{"formula": "CeLaTe6", "sg": "Amm2, #38", "case": "two-dimensional crystal, 2-layer slab", "xc": "LDA", "remark": "doubtful", "vacuum work function [eV]": 5.1}
{"formula": "HfZrS3Te", "sg": "Cm, #8", "case": "two-dimensional crystal, 1-layer-thick film", "xc": "r²SCAN", "remark": "doubtful: it includes the strain energy of another functional's geometry", "formation enthalpy [eV per atom]": -1.6}
{"formula": "InGaBi2", "sg": "P42/nmc", "case": "(001) surface, 14.8 Å film", "xc": "PW91", "vacuum work function [eV]": 4.2}
{"formula": "vanadium dioxide(R)", "xc": "SevenNet-l3i5 (machine-learned potential)", "remark": "doubtful: it relaxed to a cell whose proportions differ from the given one's by over 8%", "V/N [Å³/atom]": 10, "measured": "volume 9.77 Å³/atom (diffraction)"}
{"formula": "Sn3SSe5", "case": "neutral Se vacancy (site 1 of 5) in a sheet, 27-atom cell", "xc": "HSEsol", "calculated widest DOS gap near the Fermi level EF [eV]": 0.951, "calculated energy gap between occupied and unoccupied states [eV]": 0.951}
{"formula": "Sn2SeTe", "sg": "R-3m", "case": "(11-20) surface, 8.7 Å film", "xc": "LAK", "ionisation energy [eV]": 4.6}
{"formula": "In2AlPAs2", "sg": "Pm", "xc": "PET-MAD-S 1.6 (machine-learned potential)", "V/N [Å³/atom]": 26}
{"formula": "EuTiO3 (europium titanate)", "sg": "I4/mcm, #140", "xc": "MACE-MPA-0 (machine-learned potential)", "formation enthalpy [eV per atom]": -3.3}